Calculated properties

| Crystal | Symmetry | Case | Method | Remark | Result | experiment |
|---|---|---|---|---|---|---|
| ReMo3S8 | P-6m2 | at p = 0.5 GPa | PBE+D3(BJ) | - | a-axis lattice constant 3.140 Å; lattice parameter c 23.84 Å; crystallographic density D_x 5.958 g/cm^3; average nearest-neighbour interatomic distance 2.397 Å | - |
| FeCu4As2O10 | P-1 | - | PBE+U | - | a-axis lattice constant 5.285 Å; b 6.187 Å; lattice parameter c 6.559 Å | - |
| TlCdAg2 | Pmm2 | -3% strain applied along the [100] axis | PBE | - | a-axis lattice constant 3.182 Å; b 4.870 Å; lattice parameter c 5.453 Å; crystallographic density D_x 10.46 g/cm^3; average nearest-neighbour interatomic distance 3.005 Å; shortest center-to-vertex distance in the Cd coordination polyhedron 2.981 Å | - |
| TiNbSr2O6 | P4/mmm | at p = 4 GPa | PBEsol | - | a-axis lattice constant 3.933 Å; lattice parameter c 7.863 Å; crystallographic density D_x 5.626 g/cm^3; average nearest-neighbour interatomic distance 2.106 Å; shortest center-to-vertex distance in the O coordination polyhedron 1.948 Å; distance from oxygen to the furthest atom in its first coordination sphere 1.984 Å | - |
| InH2F | P4/mmm | +0.75% strain applied along the [001] axis | r2SCAN | - | a-axis lattice constant 3.750 Å; lattice parameter c 4.322 Å; crystallographic density D_x 3.710 g/cm^3; average nearest-neighbour interatomic distance 1.947 Å; shortest center-to-vertex distance in the H coordination polyhedron 1.875 Å; distance from hydrogen to the furthest atom in its first coordination sphere 1.875 Å | - |
| Zn3Sc2Sb4 | P-43m | at p = 1 GPa | PBEsol | - | a-axis lattice constant 6.301 Å; crystallographic density D_x 5.132 g/cm^3; average nearest-neighbour interatomic distance 2.720 Å; average Zn-site bond length (4 nearest neighbors) 2.723 Å | - |
| Sb2Se2Te | - | nanosheet | r2SCAN | - | a-axis lattice constant 4.123 Å; average nearest-neighbour interatomic distance 2.880 Å; separation of the outermost nuclei along the surface normal 7.133 Å; shortest center-to-vertex distance in the Sb coordination polyhedron 2.810 Å; distance from antimony to the furthest atom in its first coordination sphere 3.157 Å | - |
| SnMg2GeO6 | R3 | +2% strain applied along the [11-20] axis | PBE | - | a-axis lattice constant 5.176 Å; lattice parameter c 13.98 Å; crystallographic density D_x 5.091 g/cm^3; average nearest-neighbour interatomic distance 1.980 Å; shortest center-to-vertex distance in the Ge coordination polyhedron 1.899 Å; distance from germanium to the furthest atom in its first coordination sphere 2.015 Å | - |
| SiO2 (silicon dioxide) | Fd-3m | - | PBE | - | a-axis lattice constant 7.465 Å; crystallographic density D_x 1.919 g/cm^3; average nearest-neighbour interatomic distance 1.616 Å; shortest center-to-vertex distance in the O coordination polyhedron 1.616 Å; distance from oxygen to the furthest atom in its first coordination sphere 1.616 Å | a = 7.12 Å (β-cristobalite, pseudocubic), density 2.2 g/cm³ (β-cristobalite) |
| MnP-type nickel monosilicide | Pnma | - | PBEsol | - | a-axis lattice constant 5.082 Å; b 3.376 Å; lattice parameter c 5.508 Å; crystallographic density D_x 6.100 g/cm^3; average nearest-neighbour interatomic distance 2.265 Å | a = 5.175, b = 3.332, c = 5.609 Å (diffraction, on the paper's own axes), density 5.86 g/cm³ (B31 (MnP type)) |
| AgMo2KC2 | P-6m2 | -1.5% strain applied along the [0001] axis | PBE | - | a-axis lattice constant 3.166 Å; lattice parameter c 10.80 Å; crystallographic density D_x 6.431 g/cm^3; average nearest-neighbour interatomic distance 2.315 Å; shortest center-to-vertex distance in the K coordination polyhedron 2.885 Å; distance from potassium to the furthest atom in its first coordination sphere 3.166 Å | - |
| β-gallium(III) oxide | - | ε_biax = +1.5% in the (010) plane | PBEsol | - | a-axis lattice constant 12.47 Å; b 3.024 Å; lattice parameter c 5.901 Å; crystallographic density D_x 5.761 g/cm^3; average nearest-neighbour interatomic distance 1.878 Å; shortest center-to-vertex distance in the Ga coordination polyhedron 1.845 Å | Ga2O3 (C2/m): a = 4.982, c = 13.433 Å (298 K, on the paper's own axes); unstrained Ga2O3 (β, C2/m): density 5.95 g/cm³ |
| Pt5PdGe2Si | Amm2 | - | r2SCAN | - | a-axis lattice constant 3.624 Å; b 11.42 Å; lattice parameter c 6.558 Å; crystallographic density D_x 15.35 g/cm^3; average nearest-neighbour interatomic distance 2.487 Å; shortest center-to-vertex distance in the Pt coordination polyhedron 2.454 Å | - |
| GaInSc2O6 | R3 | - | PBEsol | - | a-axis lattice constant 5.263 Å; lattice parameter c 14.16 Å; crystallographic density D_x 5.435 g/cm^3; average nearest-neighbour interatomic distance 2.014 Å; shortest center-to-vertex distance in the O coordination polyhedron 1.958 Å; distance from oxygen to the furthest atom in its first coordination sphere 2.266 Å | - |
| Hf2PbBaO6 | Pmm2 | - | PBEsol | - | a-axis lattice constant 4.134 Å; b 8.258 Å; lattice parameter c 4.148 Å; crystallographic density D_x 9.354 g/cm^3; average nearest-neighbour interatomic distance 2.177 Å | - |
| TiSe2 (titanium diselenide) | P4_2/nmc | at p = 2 GPa | PBE | - | a-axis lattice constant 4.436 Å; lattice parameter c 6.412 Å; crystallographic density D_x 5.417 g/cm^3; average nearest-neighbour interatomic distance 2.562 Å; minimum pair distance r_min around Ti sites 2.562 Å | TiSe2 (hexagonal, P-3m1) at ambient pressure: density 5.26 g/cm³ |
| ordered Cs0.5Rb0.5 | P4/mmm | ε_biax = -3.6% in the (001) plane | PBE | doubtful | a-axis lattice constant 5.463 Å; lattice parameter c 6.941 Å; crystallographic density D_x 1.750 g/cm^3; average nearest-neighbour interatomic distance 5.193 Å; shortest center-to-vertex distance in the Cs coordination polyhedron 5.193 Å; distance from cesium to the furthest atom in its first coordination sphere 5.463 Å | - |
| V3Ga3N8 | P-6 | ε_biax = +2% in the (0001) plane | PBEsol | - | a-axis lattice constant 8.300 Å; lattice parameter c 3.091 Å; crystallographic density D_x 4.268 g/cm^3; average nearest-neighbour interatomic distance 1.803 Å; shortest center-to-vertex distance in the Ga coordination polyhedron 1.855 Å; distance from gallium to the furthest atom in its first coordination sphere 2.019 Å | - |
| GeSiCSn | Pmm2 | at p = 4.5 GPa | PBEsol | - | a-axis lattice constant 3.190 Å; b 3.923 Å; lattice parameter c 5.454 Å; crystallographic density D_x 5.631 g/cm^3; average nearest-neighbour interatomic distance 2.085 Å; shortest center-to-vertex distance in the C coordination polyhedron 1.883 Å | - |
| Mo2N | R-3m | +0.75% uniaxial strain along [0001] | PBEsol | - | a-axis lattice constant 2.865 Å; lattice parameter c 14.88 Å; crystallographic density D_x 9.701 g/cm^3; average nearest-neighbour interatomic distance 2.129 Å; shortest center-to-vertex distance in the Mo coordination polyhedron 2.129 Å; distance from molybdenum to the furthest atom in its first coordination sphere 2.129 Å | unstrained Mo2N (phase not stated): density 9.46 g/cm³ |
| Al3TaLaSr3O12 | Amm2 | -1.6% strain applied along the [100] axis | PBEsol | - | a-axis lattice constant 3.817 Å; b 10.88 Å; lattice parameter c 10.92 Å; crystallographic density D_x 6.269 g/cm^3; average nearest-neighbour interatomic distance 2.045 Å; shortest center-to-vertex distance in the O coordination polyhedron 1.894 Å | - |
| MgSnN2 (magnesium tin nitride) | R3m | +1% strain applied along the [0001] axis | PBE | - | a-axis lattice constant 3.433 Å; lattice parameter c 17.14 Å; crystallographic density D_x 4.870 g/cm^3; average nearest-neighbour interatomic distance 2.069 Å; shortest center-to-vertex distance in the Sn coordination polyhedron 2.014 Å; distance from tin to the furthest atom in its first coordination sphere 2.163 Å | - |
| TaNb2VO8 | P2/m | - | PBE | - | a-axis lattice constant 4.837 Å; lattice parameter c 9.693 Å; crystallographic density D_x 6.449 g/cm^3; average nearest-neighbour interatomic distance 1.974 Å; angle between the a and c axes of the conventional cell 90.03 degrees | - |
| NbMoCo6 | P-6m2 | - | PBE | - | a-axis lattice constant 5.139 Å; lattice parameter c 4.123 Å; crystallographic density D_x 9.555 g/cm^3; average nearest-neighbour interatomic distance 2.496 Å | - |
| Zr2LaNaO6 | P4/mmm | at p = 6 GPa | PBE | - | a-axis lattice constant 4.054 Å; lattice parameter c 8.289 Å; crystallographic density D_x 5.367 g/cm^3; average nearest-neighbour interatomic distance 2.199 Å; shortest center-to-vertex distance in the La coordination polyhedron 2.710 Å; distance from lanthanum to the furthest atom in its first coordination sphere 2.867 Å | - |
| MoWTiTa | Pmmn | - | r2SCAN | - | a-axis lattice constant 3.214 Å; b 4.578 Å; lattice parameter c 8.910 Å; crystallographic density D_x 12.88 g/cm^3; average nearest-neighbour interatomic distance 2.711 Å; shortest center-to-vertex distance in the Ta coordination polyhedron 2.740 Å | - |
| NbMoO5 | Amm2 | -1% biaxial strain in the (010) plane | PBEsol | - | a-axis lattice constant 3.758 Å; b 3.856 Å; lattice parameter c 12.73 Å; crystallographic density D_x 4.840 g/cm^3; average nearest-neighbour interatomic distance 1.889 Å; shortest center-to-vertex distance in the O coordination polyhedron 1.817 Å | - |
| Mg9Eu4Sm7Ni4 | Cmmm | - | PBE+U | - | a-axis lattice constant 14.96 Å; b 22.70 Å; lattice parameter c 3.750 Å | - |
| PbSe (lead(II) selenide) | Cmcm | at p = 3 GPa | rev-vdW-DF2 | - | a-axis lattice constant 4.188 Å; b 11.58 Å; lattice parameter c 4.421 Å; crystallographic density D_x 8.865 g/cm^3; average nearest-neighbour interatomic distance 2.827 Å; shortest center-to-vertex distance in the Se coordination polyhedron 2.827 Å | PbSe (clausthalite, Fm-3m) at ambient pressure: density 8.1 g/cm³ (288 K) |
| SrYGaO4 | I4mm | at 16 GPa | PBE | - | a-axis lattice constant 3.707 Å; lattice parameter c 11.98 Å; crystallographic density D_x 6.257 g/cm^3; average nearest-neighbour interatomic distance 2.024 Å; shortest center-to-vertex distance in the O coordination polyhedron 1.865 Å; distance from oxygen to the furthest atom in its first coordination sphere 2.268 Å | - |
| ordered Ge0.5Si2.5N4 | Pm | +2% strain applied along the [100] axis | PBE | - | a-axis lattice constant 7.871 Å; b 2.949 Å; lattice parameter c 7.732 Å; crystallographic density D_x 3.492 g/cm^3; average nearest-neighbour interatomic distance 1.754 Å; shortest center-to-vertex distance in the N coordination polyhedron 1.725 Å | - |
| HfZr3O8 | P-4m2 | -3% uniaxial strain along [110] | PBEsol | - | a-axis lattice constant 3.541 Å; lattice parameter c 10.41 Å; crystallographic density D_x 7.389 g/cm^3; average nearest-neighbour interatomic distance 2.059 Å; shortest center-to-vertex distance in the O coordination polyhedron 2.055 Å; distance from oxygen to the furthest atom in its first coordination sphere 2.061 Å | - |